First-principles data

formula & space group & system & method & remark & result & lab value \\
\hline
L21 ScCo$_{2}$Sn & - & biaxially strained by -1.5% in the (001) plane & r2SCAN+SOC & - & mean density of states in a window of roughly ±0.2 eV centred on E$_{F}$ 0.394 states/eV per atom; max. atomic spin moment m$_{s}$ 0.867 μB; largest magnitude of the atomic orbital moment μ$_{L}$ 0.024 μB & unstrained ScCo2Sn (Fm-3m): ordered moment = 0.55 μB (for Co, magnetization at 5 K) \\
intermetallic SrCuPtGa$_{2}$ & I$\bar{4}$m2, #119 & - & DFT-PBEsol & - & mean density of states in a window of roughly ±0.2 eV centred on E$_{F}$ 0.513 states/eV per atom; Voigt–Reuss–Hill shear modulus 14.94 GPa; Young's modulus (Voigt–Reuss–Hill average) 42.05 GPa; c$_{11}$ 117.1 GPa; c$_{12}$ 30.94 GPa; c$_{13}$ 72.87 GPa & - \\
Sr2Pt2Sn & Immm & - & WC & - & mean density of states in a window of roughly ±0.2 eV centred on E$_{F}$ 0.540 states/eV per atom & - \\
MgZrZn6 & P4/mmm & - & rSCAN & - & mean density of states in a window of roughly ±0.2 eV centred on E$_{F}$ 0.520 states/eV per atom & - \\
intermetallic Mn$_{3}$Ga & Fm$\bar{3}$m, #225 & - & DFT (r2SCAN) & not the ground state & mean density of states in a window of roughly ±0.2 eV centred on E$_{F}$ 0.940 states/eV per atom; Fermi-surface average of v$_{F}$ 3.410 10⁵ m/s; near-E$_{F}$ spin polarization -59.79 %; max. atomic spin moment m$_{s}$ 3.901 μB & Mn3Ga (I4/mmm): ordered moment = 3 μB (powder, for Mn, neutron diffraction) \\
intermetallic TiNbCr$_{4}$ & F$\bar{4}$3m, #216 & - & MS-B86bl & - & mean density of states in a window of roughly ±0.2 eV centred on E$_{F}$ 0.616 states/eV per atom & - \\
hafnium nitride Hf$_{4}$N & Pm$\bar{3}$m, #221 & - & hybrid DFT (HSE06) & - & mean density of states in a window of roughly ±0.2 eV centred on E$_{F}$ 0.769 states/eV per atom & - \\
ordered In$_{2}$S$_{0.5}$Se$_{0.5}$ & C2/m, #12 & biaxially strained by +2% in the (001) plane & hybrid DFT (HSE06) & - & mean density of states in a window of roughly ±0.2 eV centred on E$_{F}$ 0.247 states/eV per atom; E$_{strained}$ − E$_{unstrained}$ 2.024 meV per atom; mean in-plane stress σ$_{∥}$ (positive = tensile) 0.583 GPa & - \\
NbSe$_{2}$ (niobium(IV) selenide) & R$\bar{3}$m, #166 & - & rVV10+SOC & - & mean density of states in a window of roughly ±0.2 eV centred on E$_{F}$ 0.666 states/eV per atom & - \\
intermetallic Ca$_{3}$ZnAl$_{3}$Ga$_{2}$ & P$\bar{6}$2m, #189 & same cell size and shape as Ca$_{3}$ZnAl$_{3}$Sn$_{2}$ & DFT-PBEsol & - & mean density of states in a window of roughly ±0.2 eV centred on E$_{F}$ 0.478 states/eV per atom & - \\
titanium iridium germanide TiIrGe & P$\bar{6}$m2, #187 & uniaxial [0001] strain of -1.5% & optB88-vdW & - & mean density of states in a window of roughly ±0.2 eV centred on E$_{F}$ 0.655 states/eV per atom; Fermi-surface average of v$_{F}$ 4.350 10⁵ m/s; E$_{strained}$ − E$_{unstrained}$ 3.006 meV per atom; longitudinal stress in uniaxial tension (+) or compression (−) -4.855 GPa & - \\
intermetallic BaLa$_{2}$Cu & P4mm, #99 & same cell size and shape as BaLa$_{2}$Ag & optPBE-vdW & - & mean density of states in a window of roughly ±0.2 eV centred on E$_{F}$ 1.415 states/eV per atom; Fermi-surface average of v$_{F}$ 2.590 10⁵ m/s & - \\
SrPbCu$_{2}$O$_{2}$Se$_{2}$ & P3m1, #156 & - & optPBE-vdW & - & mean density of states in a window of roughly ±0.2 eV centred on E$_{F}$ 0.856 states/eV per atom & - \\
titanium nitride Ti$_{4}$N$_{3}$ & Cmmm, #65 & -2.25% [010] uniaxial strain, lateral dimensions fixed & hybrid DFT (HSE06) & - & mean density of states in a window of roughly ±0.2 eV centred on E$_{F}$ 0.369 states/eV per atom; E$_{strained}$ − E$_{unstrained}$ 7.740 meV per atom; longitudinal stress in uniaxial tension (+) or compression (−) -10.75 GPa & - \\
NiAgIn4 & P4/mmm & - & DFT-PBEsol & - & mean density of states in a window of roughly ±0.2 eV centred on E$_{F}$ 0.356 states/eV per atom & - \\
intermetallic MoAu$_{5}$ & Cmmm, #65 & - & DFT-PBEsol & not the ground state & mean density of states in a window of roughly ±0.2 eV centred on E$_{F}$ 0.827 states/eV per atom; near-E$_{F}$ spin polarization -13.53 %; Voigt–Reuss–Hill shear modulus 35.38 GPa; Young's modulus (Voigt–Reuss–Hill average) 99.41 GPa; max. atomic spin moment m$_{s}$ 1.318 μB; ν$_{H}$ 0.405 & - \\
intermetallic Ti$_{3}$Cu$_{2}$ & I4/mmm, #139 & at 4 gigapascals & r2SCAN+SOC & - & mean density of states in a window of roughly ±0.2 eV centred on E$_{F}$ 0.999 states/eV per atom & - \\
GaB3As3Sb & Cm & - & DFT (r2SCAN) & - & mean density of states in a window of roughly ±0.2 eV centred on E$_{F}$ 0.079 states/eV per atom & - \\
tin indium telluride SnIn$_{2}$Te$_{4}$ & R$\bar{3}$m, #166 & - & r2SCAN+rVV10 & - & mean density of states in a window of roughly ±0.2 eV centred on E$_{F}$ 0.239 states/eV per atom & - \\
intermetallic LaYInZn & F$\bar{4}$3m, #216 & - & rev-vdW-DF2 & - & mean density of states in a window of roughly ±0.2 eV centred on E$_{F}$ 0.884 states/eV per atom; Fermi-surface average of v$_{F}$ 2.590 10⁵ m/s & - \\
intermetallic ZrWIr$_{6}$ & P$\bar{6}$m2, #187 & same cell size and shape as TaWIr$_{6}$ & DFT (r2SCAN) & - & mean density of states in a window of roughly ±0.2 eV centred on E$_{F}$ 0.388 states/eV per atom & - \\
strontium iridium indium silicide Sr$_{2}$Ir$_{2}$InSi & P4mm, #99 & - & DFT (r2SCAN) & - & mean density of states in a window of roughly ±0.2 eV centred on E$_{F}$ 0.460 states/eV per atom; Drude plasma energy ħω_p averaged over directions 3.034 eV; basal-plane Drude plasma energy ħω_p 3.043 eV; c-axis unscreened plasma energy 3.015 eV; orientation-averaged ρλ product 23.28 10⁻¹⁶ Ω m²; ρλ figure of merit for basal-plane transport 22.88 10⁻¹⁶ Ω m² & - \\
ScCuCoGa & F-43m & - & LAK & doubtful: a missing or small moment may come from starting with too little spin, or none & mean density of states in a window of roughly ±0.2 eV centred on E$_{F}$ 0.770 states/eV per atom; Fermi-surface average of v$_{F}$ 3.575 10⁵ m/s & - \\
intermetallic SrMg$_{2}$InAl & I4mm, #107 & - & DFT (r2SCAN) & - & mean density of states in a window of roughly ±0.2 eV centred on E$_{F}$ 0.515 states/eV per atom; Drude plasma energy ħω_p averaged over directions 4.847 eV; basal-plane Drude plasma energy ħω_p 4.788 eV; c-axis unscreened plasma energy 4.964 eV; orientation-averaged ρλ product 15.03 10⁻¹⁶ Ω m²; ρλ figure of merit for basal-plane transport 15.38 10⁻¹⁶ Ω m² & - \\